First-principles data

According to hybrid DFT (HSE06), KNa$_2$Tl$_3$Br$_6$ (#12) has a calculated least direct gap of 3.91 eV, a calculated band gap with spin-orbit coupling of 3.63 eV and a calculated least direct gap with spin-orbit coupling of 3.70 eV.
At the hybrid DFT (HSE06) level, AuAsS$_4$ (#2) shows a calculated least direct gap of 2.20 eV, a calculated band gap with spin-orbit coupling of 1.96 eV and a calculated least direct gap with spin-orbit coupling of 2.22 eV.
At the GW (G₀W₀@r2SCAN) level, ordered BeGe$_{0.5}$Si$_{0.5}$N$_2$ (#82) shows a calculated least direct gap of 5.51 eV, a quasiparticle weight at valence top of 0.81, a quasiparticle weight at conduction bottom of 0.85, a calculated band gap with spin-orbit coupling of 5.39 eV and a calculated least direct gap with spin-orbit coupling of 5.50 eV.
According to GW (G₀W₀@r2SCAN), ordered Hg$_{0.5}$Zn$_{0.5}$S (#31) has a calculated least direct gap of 1.53 eV, a quasiparticle weight at valence top of 0.75, a quasiparticle weight at conduction bottom of 0.79, a calculated band gap with spin-orbit coupling of 1.52 eV and a calculated least direct gap with spin-orbit coupling of 1.52 eV.
At the hybrid DFT (HSE06) level, Tl$_2$USnS$_4$ (#10) shows a calculated least direct gap of 1.67 eV.
According to hybrid DFT (HSE06), Li2PuSnBr8 (P-1) has a calculated least direct gap of 0.91 eV.
According to hybrid DFT (HSE06), ordered Sr$_{0.5}$Ca$_{0.5}$RuO$_4$ (#164) has a calculated least direct gap of 2.51 eV.
At the hybrid DFT (HSE06) level, Ba$_3$Y$_2$UO$_9$ (#164) shows a calculated least direct gap of 3.66 eV, a calculated band gap with spin-orbit coupling of 3.55 eV and a calculated least direct gap with spin-orbit coupling of 3.55 eV.
At the hybrid DFT (HSE06) level, ZrI$_4$ (#15) shows a calculated least direct gap of 2.56 eV, a calculated band gap with spin-orbit coupling of 2.26 eV and a calculated least direct gap with spin-orbit coupling of 2.26 eV.
At the hybrid DFT (HSE06) level, MnCr$_2$TiO$_6$ (#146) shows a calculated least direct gap of 3.27 eV.
According to hybrid DFT (HSE06), Ba$_3$CoRu$_2$O$_9$ (#63) has a calculated least direct gap of 2.28 eV.
According to hybrid DFT (HSE06), K3Tm3US8 (R-3m) (remark: 4f levels left out) has a calculated least direct gap of 2.79 eV.
At the r2SCAN+rVV10 level, C28H20CuN6O8S2 (P-1) shows a calculated least direct gap of 1.66 eV.
According to hybrid DFT (HSE06), NaAg$_2$TcBr$_8$ (#10) has a calculated least direct gap of 0.19 eV.
According to hybrid DFT (HSE06), Ag2Cr3SbS8 (R-3m) has a calculated least direct gap of 0.39 eV and a calculated band gap with spin-orbit coupling of 0.38 eV.
According to r2SCAN+rVV10, FrNa5P2 (Immm) has a calculated least direct gap of 0.27 eV, a calculated band gap with spin-orbit coupling of 0.27 eV and a calculated least direct gap with spin-orbit coupling of 0.27 eV.
At the hybrid DFT (HSE06) level, ZnF$_2$·2H$_2$O (#12) shows a calculated least direct gap of 6.89 eV and a calculated band gap with spin-orbit coupling of 6.75 eV.
According to GW (G₀W₀@r2SCAN), SnSe2 (R-3m) has a calculated least direct gap of 1.44 eV, a quasiparticle weight at valence top of 0.75, a quasiparticle weight at conduction bottom of 0.78, a calculated band gap with spin-orbit coupling of 1.15 eV and a calculated least direct gap with spin-orbit coupling of 1.36 eV. In the lab, SnSe2 (1T layered hexagonal (trigonal), P-3m1) shows a band gap of 1.0 eV (optical absorption). In the lab, SnSe2 (CdI2 type, P-3m1) shows a smallest direct gap of 1.62 eV (single crystal, 300 K, forbidden direct transitions, optical absorption edge).
At the hybrid DFT (HSE06) level, As$_2$TeSe$_2$ (#12) shows a calculated least direct gap of 1.13 eV, a calculated band gap with spin-orbit coupling of 0.92 eV and a calculated least direct gap with spin-orbit coupling of 1.07 eV. As measured, As2TeSe2 (amorphous) has an optical gap of 1.0 eV (298 K, glass; edge at 15% transmission, 0.178 cm thick (absorption about 8 cm-1), optical transmission).
At the hybrid DFT (HSE06) level, Sr$_5$OS$_4$ (#79) shows a calculated least direct gap of 3.93 eV and a calculated band gap with spin-orbit coupling of 3.62 eV.
At the DFT (r2SCAN) level, Rb2Li4Gd4S9 (C2/m) shows a calculated least direct gap of 2.34 eV.
According to hybrid DFT (HSE06), Li$_2$CdRuF$_8$ (#65) has a calculated least direct gap of 2.92 eV.
At the hybrid DFT (HSE06) level, C$_{11}$H$_9$N$_5$O$_6$ (#2) shows a calculated least direct gap of 2.73 eV and a calculated band gap with spin-orbit coupling of 2.71 eV.
At the DFT (r2SCAN) level, LiSn$_2$F$_5$ (#9) shows a calculated least direct gap of 3.96 eV and a calculated band gap with spin-orbit coupling of 3.53 eV.
According to hybrid DFT (HSE06), Fr3RhCl6 (C2/m) has a calculated least direct gap of 3.58 eV, a calculated band gap with spin-orbit coupling of 3.51 eV and a calculated least direct gap with spin-orbit coupling of 3.51 eV.
At the hybrid DFT (HSE06) level, NaCoS$_2$ (#164) shows a calculated least direct gap of 2.60 eV and a calculated band gap with spin-orbit coupling of 2.02 eV.
At the hybrid DFT (HSE06) level, C12H14ClN5O2S (P-1) shows a calculated least direct gap of 4.48 eV and a calculated band gap with spin-orbit coupling of 4.47 eV.
According to hybrid DFT (HSE06), HgCdAsBr (Pmma) has a calculated least direct gap of 2.02 eV, a calculated band gap with spin-orbit coupling of 2.02 eV and a calculated least direct gap with spin-orbit coupling of 2.03 eV.
At the hybrid DFT (HSE06) level, C$_{14}$H$_{21}$NO$_3$ (#4) shows a calculated least direct gap of 4.60 eV and a calculated band gap with spin-orbit coupling of 4.59 eV.
At the hybrid DFT (HSE06) level, CaPuF$_6$ (#225) shows a calculated least direct gap of 4.07 eV.
At the hybrid DFT (HSE06) level, SeBr3Cl (Pmn21) shows a calculated least direct gap of 2.71 eV and a calculated band gap with spin-orbit coupling of 2.16 eV.
According to hybrid DFT (HSE06), CsTiSe$_2$S (#2) has a calculated least direct gap of 1.73 eV and a calculated band gap with spin-orbit coupling of 1.66 eV.